Computed values

CrB-type niobium monoboride | MS2 | unit-cell edge length a 3.301 angstrom | b-axis length 8.708 angstrom | lattice constant c 3.150 angstrom; vs experimental value: a = 3.298, b = 8.724, c = 3.166 Å (diffraction, on the paper's own axes)
NaCl-type lanthanum monoselenide | AM05 | unit-cell edge length a 6.025 angstrom; vs experimental value: a = 6.048 Å (diffraction)
zircon-type scandium orthophosphate in I4_1/amd | HSE06 | unit-cell edge length a 6.601 angstrom | lattice constant c 5.777 angstrom; vs experimental value: a = 6.589, c = 5.806 Å (pretulite)
NaCl-type yttrium monosulfide | r2SCAN+D3 | unit-cell edge length a 5.498 angstrom; vs experimental value: a = 5.487 Å (diffraction)